DFT results

Task: estimate the PET-OMat-S+D3(BJ) (machine-learned potential) result for CsRbAg2S6 (C2).
Answer: volume 26.5 Å³/atom

Q: What does PBEsol give for InSn3 (#139)?
A: The volume is 26.3 Å³/atom.

Q: What does HSE06 give for spinel cadmium indium oxide?
A: The volume is 13.9 Å³/atom.
Experiment gives it a volume of 13.75 Å³/atom (diffraction).

Task: estimate the PBEsol result for V5Sn (#65).
Answer: volume 14.1 Å³/atom

Q: What does r2SCAN give for silver tetrathioarsenate (#31)?
A: The volume is 22.5 Å³/atom.
As measured, Ag3AsS4 (Pmn21) has a volume of 22.33 Å³/atom (diffraction).

Q: What does r2SCAN give for EuAl2Ge2 (P-3m1)?
A: The volume is 22.1 Å³/atom.
When it is measured, the volume is 22.51 Å³/atom (293 K, diffraction).

Task: estimate the r2SCAN result for Na2AgCl3 (#139).
Answer: volume 21.6 Å³/atom

Task: estimate the r2SCAN result for K2SbBr5 (#5).
Answer: volume 42.9 Å³/atom

Q: What does PET-MAD-S 1.6 (machine-learned potential) give for HfTi3As2P2 (P3m1)?
A: The volume is 16.8 Å³/atom.

Q: What does r2SCAN give for Ba2MgS2Br2 (#69)?
A: The volume is 29.4 Å³/atom.

Q: What does MACE-MPA-0 (machine-learned potential) give for β-cristobalite silicon dioxide (#122)?
A: The volume is 15.8 Å³/atom.
When SiO2 (P3221) is measured, the volume is 13.03 Å³/atom (diffraction).

Q: What does PBEsol give for Cd4SSe2Te (#38)?
A: The volume is 28.8 Å³/atom.

Q: What does PET-OMat-S (machine-learned potential) give for MnCoFe6Ni16 (Cmmm)?
A: The volume is 11.1 Å³/atom.

Q: What does PBEsol give for BaSrRhGe (#160)?
A: The volume is 33.9 Å³/atom.

Q: What does r²SCAN+rVV10 give for Ru2PtNiAl4 (R-3m)?
A: The volume is 13.0 Å³/atom.

Q: What does PBEsol give for Rh2PdZn3 (#123)?
A: The volume is 13.3 Å³/atom.

Q: What does PBEsol give for Cu3AgHg2Sn2Te8 (#5)?
A: The volume is 30.3 Å³/atom.

Task: estimate the r2SCAN result for Ba2LaAu (#99).
Answer: volume 42.8 Å³/atom

Q: What does PET-OMat-S (machine-learned potential) give for ScGaN2 (R-3m)?
A: The volume is 10.7 Å³/atom.

Q: What does MACE-MPA-0 (machine-learned potential) give for Ru3OsP2O10 (C2/m)?
A: The volume is 11.6 Å³/atom.

Task: estimate the PBEsol result for LiVSe2 (#160).
Answer: volume 16.4 Å³/atom

Task: estimate the PBEsol result for Ti2NbCN2 (#139).
Answer: volume 9.9 Å³/atom

Q: What does PBEsol give for YSc3Te8 (C2)?
A: The volume is 26.8 Å³/atom.

Task: estimate the SevenNet-l3i5 (machine-learned potential) result for CaBiO2I (#63).
Answer: volume 22.3 Å³/atom